Simulation summary

compound  symmetry  system  functional  remark  result  measured
Sc₂In₂Al₃N₇  R3m, No. 160  -  revPBE0  -  calculated bandgap 2.76 eV  -
AlB₄N₃P₂  R3m, No. 160  -  r²SCAN  -  unit cell dimension a 2.961 Å; c lattice constant 36.08 Å; density 3.167 g cm⁻³; average nearest-neighbour interatomic distance 1.720 Å; minimum first-shell distance around B 1.533 Å; longest B–neighbour distance in the first coordination sphere 1.952 Å  -
CuGa₃P₂Te₂  P-4m2, No. 115  -  SG4  -  compression modulus 70 GPa  -
CdP2  Pna21  +2.4% biaxial strain in the (001) plane  HSE06  -  atomic volume 24.1 Å^3/atom  unstrained CdP2 (Pna21): volume 23.07 Å³/atom (diffraction)
Fr₂Li₃I₅  C2/m, No. 12  -  r²SCAN  -  mean nearest-neighbour (NN) separation for iodine 2.753 Å  -
Li₂CaSe₂  P-3m1, No. 164  -  r2SCAN+rVV10  -  atomic volume 21.0 Å^3/atom  -
LaSb₂O₄I  P4/mmm, No. 123  -  MACE-MPA-0 (machine-learned potential)  without LO-TO splitting  top zone-centre optical mode 481 1/cm  -
HfV2PtS8  C2/m  -  SevenNet-0 (machine-learned potential)  -  lowest zone-centre optic mode frequency (negative when imaginary) -71.84 1/cm  -
Tl₂SCl₆  Fm-3m, No. 225  -  vdW-DF-C09  -  calculated minimum direct energy gap 1.925 eV  -
Sc₂SiS  R-3m, No. 166  -  BEEF-vdW  -  lowest zone-centre optic mode frequency (negative when imaginary) 182.2 1/cm  -
BaMgCO3F2  P63/m  -  r²SCAN  doubtful  direction-averaged hole mass m_h (harmonic mean) 5.664 m_e  -
BeZnSi₂Sb₄  I-4, No. 82  -  r²SCAN  -  θ_D from elastic constants 315.4 K  -
Cd2Si2PSbAs2  C2  -1% uniaxial strain along [010]  PBEsol  -  lowest zone-centre optic mode frequency (negative when imaginary) 43.79 1/cm  -
K₂ThGeSeS₃  Pm, No. 6  -  DD-r2SCANH+SOC  -  calculated bandgap 2.81 eV  -
HfZrSe₂Te₂  C2/m, No. 12  -1.6% biaxial strain in the (100) plane  rVV10  -  D(E) averaged from about 0.2 eV below to about 0.2 eV above E_F 0.193 states/eV per atom; strain energy per atom 4.421 meV/atom; mean biaxial stress (tension positive) -1.541 GPa  -
BaSrBi₂S₅  Cm, No. 8  -  r²SCAN  -  calculated bandgap 1.71 eV  -